Formula & Symmetry & Case & Functional & Remark & Result & expt. \\
\hline
GdMnRuGe$_{2}$ & I$\bar{4}$m2, No. 119 & - & GGA-PBEsol & - & unit-cell parameter a 4.007 Å; c lattice constant 10.58 Å; ρ 8.963 g/cm³; mean NN distance 2.566 Å & - \\
KScIn2Br6 & R3 & - & HSE06 & - & calculated bandgap 3.3 eV & - \\
TaVIr$_{10}$ & Imm2, No. 44 & ε$_{biax}$ = +3.6% in the (001) plane & r²SCAN & - & atomic volume 15 Å^3/atom & - \\
Fr$_{3}$Na$_{2}$AgSbP & R3m, No. 160 & - & GGA-PBEsol & - & calculated bandgap 0.6 eV & - \\
kesterite copper zinc tin selenide & - & +3% shear deformation between [100] and [001] & SOGGA & - & energy relative to the unstrained structure 2.181 meV/atom; shear stress 1.050 GPa & - \\
Co$_{6}$RuNi & Pmm2, No. 25 & - & MACE-MPA-0 (machine-learned potential) & without LO-TO splitting & highest phonon wavenumber at q = 0 (without LO–TO splitting) 268 cm⁻¹ & - \\
Al$_{5}$N$_{2}$P$_{2}$Sb & R3m, No. 160 & - & r²SCAN & doubtful & density of states within about 0.2 eV of the Fermi energy 0.203 states/eV per atom & - \\
V$_{3}$Nb$_{2}$Al & P4/mmm, No. 123 & - & PET-OMat-S (machine-learned potential) & without LO-TO splitting & highest phonon wavenumber at q = 0 (without LO–TO splitting) 316 cm⁻¹ & - \\
L21 MnCo$_{2}$Al & - & +1.5% (001) biaxial strain, out-of-plane dimension fixed & TASK & - & net magnetic moment μ 1.3 Bohr magnetons per atom & unstrained MnCo2Al (Fm-3m): saturation moment per atom 1.002 μB (polycrystal, 4.2 K, magnetisation at 70 kOe) \\
PbPtO3 & Cmcm & - & r²SCAN & - & electron effective mass m* 0.97 m0 & - \\
Cs2TlAlCl6 & Fm-3m & on the lattice of Cs2TlRhCl6 & PET-OMAD-S+D3(BJ) (machine-learned potential) & - & polycrystalline longitudinal sound velocity 3.374 km/s; polycrystalline transverse sound velocity 1.605 km/s; θ$_{D}$ from the mean sound velocity 177.5 K & - \\
Ba2Pd4AuP3 & P-4m2 & - & r²SCAN & - & density of states within about 0.2 eV of the Fermi energy 0.490 states/eV per atom & - \\